DFT results

- rhombohedral Mg₃GdNi₈ intermetallic [R3m]: PBE+U maximum spin magnetic moment on a single atom 6.920 μB
- RbLiMn3O6 [C2]: r2SCAN+rVV10 maximum spin magnetic moment on a single atom 3.680 μB
- H₂FeO₂, sheet, -0.5% biaxial strain in its plane: LDA maximum spin magnetic moment on a single atom 3.575 μB
- WVO4 [Cmmm], spins alternating (001) planes: HSE06 maximum spin magnetic moment on a single atom 1.473 μB
- rhombohedral nickel gallium oxide [R3m]: PBE+U maximum spin magnetic moment on a single atom 1.790 μB
- CrVO4 [P-421m], +2.4% biaxial strain in the (100) plane, other dimensions held: PBEsol+U maximum spin magnetic moment on a single atom 2.840 μB; vs experimental value: unstrained CrVO4 (Cmcm): ordered moment 2.1 μB (powder, for Cr, 4.2 K, low-resolution neutron diffraction)
- trigonal rubidium manganese vanadium oxide Rb₃Mn₂VO₈ [P3̄m1]: r2SCAN maximum spin magnetic moment on a single atom 2.560 μB
- CoZnO2 [Cm]: PBE maximum spin magnetic moment on a single atom 2.378 μB
- MnZnSe2 [P-3m1]: HSE06 maximum spin magnetic moment on a single atom 4.453 μB
- Co6Zn2BN [P4/mmm]: PBE (remark: doubtful) maximum spin magnetic moment on a single atom 0.617 μB
- tetragonal silver nickel iron fluoride AgNiFeF₆ [P4₂nm]: r2SCAN maximum spin magnetic moment on a single atom 4.230 μB
- cubic KEuHfWO₆ [F4̄3m], at 3 GPa: PBEsol maximum spin magnetic moment on a single atom 6.726 μB
- orthorhombic copper indium fluoride CuInF₄ [Cmmm]: MS2 maximum spin magnetic moment on a single atom 0.211 μB
- olivine sodium manganese orthophosphate [Pnma]: PBE+U maximum spin magnetic moment on a single atom 4.650 μB
- monoclinic KFeSi₂O₆ [C2/c]: r2SCAN maximum spin magnetic moment on a single atom 4.170 μB
- trigonal iron nickel oxide FeNi₂O₃ [P3̄m1], +1.6% biaxial strain in the (10-10) plane: PBEsol (remark: not the ground state) maximum spin magnetic moment on a single atom 3.513 μB, E_strain 2.298 meV per atom, mean biaxial stress (tension positive) 2.676 GPa
- MgNiFe4O8 [R3m], -2.4% biaxial strain in the (0001) plane, other dimensions held: LDA+U (remark: not the ground state) maximum spin magnetic moment on a single atom 4.188 μB
- CdCl2-type cobaltous chloride, -2.25% biaxial strain in the (0001) plane, other dimensions held: LDA maximum spin magnetic moment on a single atom 2.396 μB; vs experimental value: unstrained CoCl2 (rhombohedral, R-3m): ordered moment 3.1 μB (for Co, neutron diffraction)
- cubic chromium manganese boride Cr₈Mn₁₅B₆ [Fm3̄m]: PBE maximum spin magnetic moment on a single atom 2.500 μB
- orthorhombic rubidium lithium vanadium oxide Rb₂LiVO₄ [Cmc2₁]: PBE+U maximum spin magnetic moment on a single atom 0.000 μB
- ilmenite-type MnNiO₃: r2SCAN maximum spin magnetic moment on a single atom 2.774 μB; vs experimental value: ordered moment 2.2 μB (for Mn, neutron diffraction)
- triclinic H₁₂CuSiN₂O₆ [P1̄]: HSE06 maximum spin magnetic moment on a single atom 0.704 μB
- rhombohedral Li₄SbNi₃O₈ [R3̄m]: PBE+U maximum spin magnetic moment on a single atom 1.670 μB
- LiVF3 [R-3], -4.5% biaxial strain in the (0001) plane: PBEsol maximum spin magnetic moment on a single atom 1.633 μB, mean biaxial stress (tension positive) -4.957 GPa
- O3-potassium chromium disulfide: PBEsol+U maximum spin magnetic moment on a single atom 3.100 μB; vs experimental value: ordered moment 3.04 μB (powder, for Cr, neutron diffraction)
- Cu2SnF6 [P-31m]: PBE maximum spin magnetic moment on a single atom 0.100 μB
- La2TiVO6 [Fm-3m]: PBEsol (remark: doubtful: two programs disagree under PBEsol) maximum spin magnetic moment on a single atom 1.036 μB
- FeIr [R-3m], +1.5% biaxial strain in the (0001) plane: PBE maximum spin magnetic moment on a single atom 2.676 μB
- Sr2TiMnO6 [P4/mmm], -1% uniaxial strain along [100]: LDA (remark: not the ground state) maximum spin magnetic moment on a single atom 2.490 μB, E_strain 1.193 meV per atom, uniaxial normal stress (compression negative) -3.288 GPa
- Ca5Mn2Bi6 [Pbam]: PBE maximum spin magnetic moment on a single atom 3.850 μB
- cubic titanium(IV) telluride [Pa3̄], on the lattice of HfTe2: r2SCAN maximum spin magnetic moment on a single atom 1.440 μB
- rhombohedral vanadium chromium aluminum oxide VCr₂AlO₆ [R3], +2% biaxial strain in the (0001) plane, other dimensions held: HSEsol (remark: not the ground state) maximum spin magnetic moment on a single atom 2.544 μB